First-principles data

Compound  Space group  Case  Theory  Electron effective mass [electron masses]  experimental value
AlAs (aluminium arsenide)  -  -  DFT-PBEsol  0.31  electron mass = 0.71 m_e (zinc blende, density-of-states)
HgBeS2  R3m  -  DFT-PBEsol  0.14  -
Li4I3Cl  Pm-3m, cubic  -  rev-vdW-DF2  0.38  -
defect chalcopyrite cadmium gallium sulfide  I-4, tetragonal  pressurized to 6 GPa  DFT-PBEsol  0.23  CdGa2S4 (I-4) at ambient pressure: electron mass = 0.19 m_e (single crystal, in the basal plane, 10 K, analysis of measured exciton spectra)